DFT results

Calculations on magnesium metavanadate in C2/m with r2SCAN meta-GGA (remark: doubtful: this method may have relaxed the cell to another structure than the given one; without LO-TO splitting) yield a top optical phonon of 1015 cm-1. In the lab, it shows a highest zone-centre phonon of 925 cm⁻¹ (powder, Raman).

With optPBE-vdW, we obtain for Ga2Al2AsBi3 in P3m1 a lowest optical phonon at the zone centre (negative if imaginary) of 24.55 cm⁻¹.

Calculations on Au4Cu2Ga in I4/mmm with r2SCAN-L yield a calculated band gap of 0.00 eV.

With HISS, we obtain for CaInAlCl6 in P312 a bulk modulus of 18 GPa.

With r2SCAN meta-GGA, we obtain for InAl3As4 in P-43m (uniaxial strain ε = -0.8% along [001]) a calculated band gap of 1.81 eV.

Calculations on gamma-germanium(IV) nitride in Fd-3m (uniaxial strain ε = +2% along [001]) with DFT (PBEsol) (remark: without LO-TO splitting) yield a top optical phonon of 815 cm-1. Experiment gives unstrained Ge3N4 (Fd-3m) a highest zone-centre phonon of 856 cm⁻¹ (powder, Raman spectroscopy).

Calculations on 9R-barium metasilicate ((11-20)-plane biaxial strain: +2.4%, cell clamped out of plane) with r2SCAN meta-GGA yield a lowest optical phonon at the zone centre (negative if imaginary) of -222.5 cm⁻¹, a mean electronic relative permittivity of 3.652 and a long-wavelength refractive index (mean over directions) of 1.911. In the lab, unstrained BaSiO3 (amorphous) shows a refractive index of 1.646 (at 589 nm).

Calculations on HfAuAl in F-43m with r2SCAN meta-GGA (remark: doubtful: two programs disagree under PBEsol) yield a hole mass (harmonic mean over directions) of 0.940 m_e.

Calculations on V4AlZn5 in P1 with DFT (PBEsol) yield an energy of formation of -0.01 eV/atom.

With HSE06 hybrid DFT, we obtain for InGa2BP4 in Pm a calculated smallest direct gap of 1.194 eV.

With r2SCAN meta-GGA, we obtain for TaV5C3 in R3 a density of 7.684 g/cm³, a mean distance to the nearest neighbour of 2.032 Å, a lattice constant a of 5.059 Å, a lattice constant c of 13.80 Å and a mean distance from the V site to its 3 nearest neighbours of 2.029 Å.

Calculations on LuPtP in Amm2 with r2SCAN meta-GGA yield a density of states within about 0.4 eV of the Fermi level of 0.334 states/eV per atom.

Calculations on Ga3N2P in I-4m2 with PET-OMAD-S (machine-learned potential) yield a lowest optical phonon at the zone centre (negative if imaginary) of 117.5 cm⁻¹.

With TPSS, we obtain for BaTeI in Immm a mean electron mass of 0.40 m_e.

With HSE06 hybrid DFT, we obtain for LiRuF6 in P312 (-1.2% biaxial strain in the (0001) plane) a net moment of 0.38 μB/atom.

Calculations on Li2VI3F in Immm with r2SCAN meta-GGA yield an energy of formation of -1.52 eV/atom.

Calculations on PtS in P42/m (+0.75% biaxial strain in the (001) plane) with DFT (PBEsol) yield a lowest optical phonon at the zone centre (negative if imaginary) of 69.24 cm⁻¹.

Calculations on Si in C2/m with PET-OMat-S (machine-learned potential) yield a mean lattice thermal conductivity at 300 K of 57.62 W/(m K) and a mean lattice thermal conductivity at 300 K with a single isotope of each element of 59.70 W/(m K). Measurements on Si (diamond cubic, Fd-3m) find a thermal conductivity of 150 W/(m K) (300 K).

With r2SCAN meta-GGA, we obtain for Ag2Si in Immm an energy of formation of 0.30 eV/atom.

Calculations on AgCu2Br4 in I-4 (in the AgCu2I4 lattice) with HSE06 hybrid DFT yield a calculated band gap of 0.00 eV.

Calculations on YVO4 in I41/a (on the lattice of ScVO4) with r2SCAN meta-GGA yield a calculated band gap of 3.22 eV. In the lab, unstrained YVO4 (I41/amd) shows a band gap of 3.8 eV.

Calculations on H2AlCl5 in P1 with HSE06+D3 yield a volume of 25.6 Å³/atom.

With r2SCAN meta-GGA, we obtain for LaAgCuGa3 in P-6m2 a resistivity from phonons at 300 K (in the basal plane) of 21.02 μΩ cm, a resistivity from phonons at 300 K (along c) of 18.07 μΩ cm, an electron-phonon coupling constant λ of 0.464 and an electrons' mean free path at 300 K of 8.047 nm.

Calculations on Pb3SnO6 in R-3 with DFT (PBEsol) yield a lowest optical phonon at the zone centre (negative if imaginary) of 69.35 cm⁻¹.

With OFR2, we obtain for KRhO2 in P-3m1 an energy of formation of -1.15 eV/atom.

Calculations on HgBe3S2Te2 in P3m1 with r2SCAN meta-GGA yield a density of 4.924 g/cm³, a mean distance to the nearest neighbour of 2.323 Å, a lattice constant a of 3.473 Å, a lattice constant c of 17.66 Å and a mean distance from the Be site to its 4 nearest neighbours of 2.297 Å.

Calculations on CsO2F2 in C2/m with DFT (PBEsol) yield a shear modulus (Hill average) of 1.92 GPa, a Young's modulus (Hill average) of 5.40 GPa, a Poisson's ratio (Hill average) of 0.407, a longitudinal speed of sound in a polycrystal of 2.158 km/s, a transverse speed of sound in a polycrystal of 0.856 km/s and an elastic Debye temperature of 97.82 K.

Calculations on Sr4Zn2SbAsBi2 in Cm with DFT (PBEsol) yield an elastic Debye temperature of 203.8 K.

Calculations on B2AsP in R3m (4/4 superlattice) with GFN1-xTB (tight binding) yield a volume of 12.5 Å³/atom.

With r2SCAN meta-GGA, we obtain for TiRhAs in F-43m a hole mass (harmonic mean over directions) of 0.543 m_e.

With TM, we obtain for MgAg2Zn in P4/mmm (remark: doubtful) a mean Fermi velocity of 12.55 10⁵ m/s.

With LDA (VWN), we obtain for NbRhCo4 in F-43m a net moment of 0.84 μB/atom.